DFT-HSE06 predicts that SnZr$_2$N (space group R$\bar{3}$m, No. 166) has a theoretical band gap E$_g$ of 0.0 eV.

DFT-PBEsol gives Pb3Zn2SeSTe3 (space group No. 8) a theoretical band gap E$_g$ of 0.4 eV.

DFT-HSE06 gives Pb$_4$Sr (space group I4/mmm, No. 139) a formation enthalpy of -0.2 eV/atom.

r2SCAN0 gives strontium metavanadate (space group C2/m, No. 12) (+2.4% biaxial strain in the (010) plane, other dimensions held) a theoretical band gap E$_g$ of 5.2 eV.

DFT-PBEsol predicts that Mg2In2IBr3Cl2 (space group Fmmm) has an elastic-constant Debye temperature T$_D$ of 217.0 K.

DFT-HSE06 gives Cu2InAlSe2S2 (space group P1) a Se–neighbour distance averaged over the 4 closest atoms of 2.481 Å.

DFT (LDA) predicts that ordered Cs$_{1.5}$Rb$_{0.5}$PdTe$_2$ (space group C2, No. 5) (remark: doubtful: it includes the strain energy of another functional's geometry) has a formation enthalpy of -0.8 eV/atom.

DFT-PBEsol gives RbClF (space group I4/mmm, No. 139) a theoretical minimum direct energy gap of 3.050 eV.

In experiments on WB2 (P6/mmm), the volume is 8.03 Å³/atom (diffraction). OFR2 predicts that tungsten diboride (space group Cmmm, No. 65) has a V/N of 9 A^3/atom.

optB86b-vdW gives PtCoSi (space group P4/nmm) a density of states within about 0.2 eV of the Fermi energy of 0.806 states/eV per atom.

Experimentally, Ag3PS4 (Pmn21) has a volume of 21.32 Å³/atom (diffraction). DFT-PBEsol predicts that silver tetrathiophosphate (space group P$\bar{4}$3m, No. 215) has a V/N of 21 A^3/atom.

DFT-PBEsol gives Li2ZnScInSe4S (space group No. 8) a relative permittivity ε$_r$ (electronic contribution, averaged over directions) of 5.932 and a n$_∞$ (orientational average) of 2.436.

DFT-PBEsol predicts that Ga2Al2BN5 (space group Imm2) has an electron effective mass of 0.42 m_e.

DFT-PBEsol predicts that MoNb$_5$CN$_5$ (space group P3m1, No. 156) (remark: doubtful) has a room-temperature resistivity of 28 uOhm cm.

PBEsol+D3(BJ) predicts that AgHg2InSeS3 (space group Cm) (remark: doubtful: it includes the strain energy of another functional's geometry) has a formation enthalpy of -0.3 eV/atom.

DFT-PBEsol predicts that ordered PbHf$_{0.5}$Ti$_{0.5}$Se$_3$ (space group P$\bar{1}$, No. 2) has a V/N of 25 A^3/atom.

As measured, unstrained BeTe (F-43m) has a refractive index of 2.65 (at 589 nm). As measured, unstrained BeTe (zinc blende, F-43m) has an electronic permittivity of 7 (298 K, infrared reflection). r2SCAN+D3(BJ)-ATM predicts that zinc-blende beryllium telluride (+6.75% shear strain between [110] and [001]) has a relative permittivity ε$_r$ (electronic contribution, averaged over directions) of 6.917 and a n$_∞$ (orientational average) of 2.630.

DFT-PBEsol gives NbHfGe$_2$ (space group Imm2, No. 44) a density of states within about 0.2 eV of the Fermi energy of 0.898 states/eV per atom, a mean carrier speed at the Fermi energy of 2.518 10⁵ m/s, an orientationally averaged unscreened plasma frequency of 3.367 eV and a direction-averaged resistivity scaling figure of merit (ρ$_{0λ}$) of 15.15 10⁻¹⁶ Ω m².

vdW-DF-cx gives TlScLi$_2$S$_2$Se$_2$ (space group P1, No. 1) a theoretical band gap E$_g$ of 1.6 eV.

PET-OMat-S (machine-learned potential) predicts that Pt$_6$VTa (space group Cmmm, No. 65) (+2.4% biaxial strain in the (001) plane, other dimensions held) has a lowest zone-centre optic mode frequency (negative when imaginary) of 41.20 cm^-1.

DFT-r2SCAN predicts that Ga$_4$Co$_3$Mn (space group P4/mmm, No. 123) (+2% uniaxial strain along [001]) has an average transverse strain of 0.090 %.

DFT-HSE06 predicts that La2Ge2Se (space group R-3m) (remark: without LO-TO splitting) has a maximum zone-center phonon frequency (no LO-TO splitting) of 179 cm^-1.

DFT-PBEsol gives GaAg$_3$ (space group P$\bar{6}$m2, No. 187) a C13 of 83.02 GPa, a C33 of 174.6 GPa, a C44 of 33.97 GPa, a Poisson's ratio (Voigt–Reuss–Hill average) of 0.361, a longitudinal acoustic velocity (polycrystalline average) of 3.942 km s⁻¹ and a transverse acoustic velocity v$_T$ in polycrystalline form of 1.840 km s⁻¹.

DFT-PBEsol predicts that AlGa$_2$Cu$_3$ (space group P4/mmm, No. 123) (on the lattice of Ni3Ga2Al) has a theoretical band gap E$_g$ of 0.0 eV.